Simulation summary

Crystal; Space group; System; expt.; Method; Remark; Result
Nb2MnSe4; C2/m; spins alternating (110) planes; -; DFT (PBEsol); -; total magnetic moment per atom 0.0 Bohr magnetons per atom
carbon diselenide (CSe2); Pa-3; at 1.5 GPa; -; hybrid DFT (HSE06); -; effective mass of electrons 1.38 m_0
AgAlSiTe4; I-4; +0.8% uniaxial strain along [001]; -; DFT (PBEsol); -; "reciprocal of the direction-averaged inverse hole effective mass 0.245 m_0; total energy per atom referenced to zero strain 0.180 meV atom⁻¹; longitudinal stress in uniaxial tension (+) or compression (−) 0.252 GPa"
Cs2LiYI6; Fm-3m; +1% uniaxial strain along [110]; -; B1WC; -; "computed smallest valence-to-conduction band gap at the same k-point 3.985 eV; total energy per atom referenced to zero strain 0.208 meV atom⁻¹; longitudinal stress in uniaxial tension (+) or compression (−) 0.213 GPa"
Sr2UZnO6; Fm-3m; -; -; DFT (r2SCAN); -; "Poisson's ratio (Voigt–Reuss–Hill average) 0.327; polycrystalline longitudinal sound velocity 5.387 km/s; transverse elastic wave velocity in the polycrystal 2.733 km/s; Debye temperature from elastic constants 378.4 K"
CsZnBiBr6; P-31c; -; -; DD-RSH-CAM; -; computed smallest valence-to-conduction band gap at the same k-point 5.624 eV
La2PdNiSn2; P-6m2; -; -; DFT (r2SCAN); doubtful: it relaxed to a cell whose proportions differ from the given one's by over 8%; formation energy per atom -0.8 eV/atom
In6AsSb5; Pmm2; -; -; DFT (PBEsol); -; formation energy per atom -0.1 eV/atom
KAgPtF6; P312; -; -; B3LYP; -; computed electronic band gap 4.4 eV
V2Mn; I4/mmm; -; -; TPSS; -; "D(E) averaged from about 0.2 eV below to about 0.2 eV above EF 0.490 states/eV per atom; ⟨vF⟩ 5.020 10⁵ m/s"
CoPdAs; P4/nmm; -; -; TASK; -; D(E) averaged from about 0.2 eV below to about 0.2 eV above EF 0.203 states/eV per atom
Zn2Pt3; R-3m; -; -; PET-OMat-S (machine-learned potential); -; atomic volume 15 A^3/atom
TaNb6; I4/mmm; -; -; DFT (r2SCAN); -; "a 3.303 angstrom; unit-cell parameter c 23.14 angstrom; density 9.716 g/cm^3; average nearest-neighbour interatomic distance 2.858 angstrom; distance from tantalum to the closest atom in its first coordination shell 2.866 angstrom; longest center-to-vertex distance in the Ta coordination polyhedron 2.866 angstrom"
CaSnS3; Cmcm; -; -; PET-MAD-S 1.6 (machine-learned potential); -; atomic volume 22 A^3/atom
W2NiPt; I4/mmm; -; -; DFT (r2SCAN); -; "D(E) averaged from about 0.4 eV below to about 0.4 eV above EF 0.779 states/eV per atom; energy per atom referenced to the Pmmm atomic arrangement 14.81 meV atom⁻¹"
NbMo2Pt2Ge6; Cm; -; -; optB88-vdW; doubtful: it includes the strain energy of another functional's geometry; formation energy per atom 0.0 eV/atom
TiAg; Imma; -; TiAg (P4/mmm): volume = 17.17 Å³/atom (diffraction); DFT (PBEsol); -; atomic volume 17 A^3/atom
C4O2Se4; P21/c; -; -; r2SCAN+D3(BJ); -; atomic volume 19 A^3/atom
Ta3Ru3Pd2; Pmmm; -0.75% biaxial strain in the (100) plane; -; PET-OMat-S (machine-learned potential); -; "total energy per atom referenced to zero strain 2.015 meV atom⁻¹; average in-plane stress (tensile positive) -2.766 GPa"
CdZn3Se2Te2; Pmm2; -; -; DFT (r2SCAN); -; Debye temperature from elastic constants 227.6 K
MgZn7S5Se3; P3m1; -; -; DFT (PBEsol); -; reciprocal of the direction-averaged inverse hole effective mass 0.383 m_0
C2HgN2O2; Cmce; -; optical gap = 4.4 eV (optical measurement); CAM-B3LYP; -; computed electronic band gap 8.0 eV
CsYbBr3; Pm-3m; -; -; hybrid DFT (HSE06); -; density 4.913 g/cm^3
CuTlS2; P-4m2; -; -; DFT (r2SCAN); -; "589 nm reflectivity 27.57 %; refractive index at 589 nm 2.409; imaginary part of the refractive index at 589 nm 1.297; refractive index at 193 nm 1.969; imaginary part of the refractive index at 193 nm 1.669"